Ti4CN3 (C2/m, #12) by LDA (VWN) => electronic density of states near the Fermi level (within about 0.2 eV) 0.380 states/eV per atom
NbW3CrN5 (P3m1), -1.5% biaxial strain in the (0001) plane, other dimensions held by DFT (PBE) => net magnetic moment μ 0.05 μ_B/atom
InBiC3N6 (R3c, #161) by MACE-MPA-0 (machine-learned potential) => bulk modulus 66 GPa
BaSrHfTiO6 (P42/mmc) by DFT (PBE) => ρ 6.683 g/cc, average nearest-neighbor distance 2.183 Å, cell length a 5.758 Å, lattice parameter c 8.204 Å
RuZr2N3 (P-3m1) by LAK => electronic density of states near the Fermi level (within about 0.2 eV) 0.356 states/eV per atom
BaPbTiSnO6 (Imm2, #44) by SevenNet-l3i5 (machine-learned potential) => volume 15.4 Å3/atom
GeSc4Te7 (P-3m1, #164) by rev-vdW-DF2 => ρ 5.429 g/cc, average nearest-neighbor distance 2.887 Å, cell length a 4.129 Å, lattice parameter c 23.73 Å, average of the 6 shortest interatomic distances from the Sc site 2.942 Å
Zr4Co13C4 (Cmmm, #65) by DFT (PBE) => net magnetic moment μ 0.16 μ_B/atom
RuRhCo2Al4 (Pmm2), +1.6% uniaxial strain along [010] by DFT (PBEsol) => cell length a 2.913 Å, lattice constant b 4.161 Å, lattice parameter c 16.32 Å, ρ 7.216 g/cc, average nearest-neighbor distance 2.478 Å, shortest Rh–X distance (X in the first shell) 2.505 Å
Cs2PbZnBr6 (Pmm2) by HSE06@PBE => theoretical band gap Eg 2.43 eV
lead metavanadate (Pnma, #62), under +2.4% shear between [001] and [010] by DFT (PBE) => theoretical direct gap Eg,dir 2.021 eV; vs expt.: unstrained PbV2O6 (Pnma): band gap 2.6 eV
AlBNAs (R3m, #160) by rev-vdW-DF2 => electronic density of states near the Fermi level (within about 0.2 eV) 0.146 states/eV per atom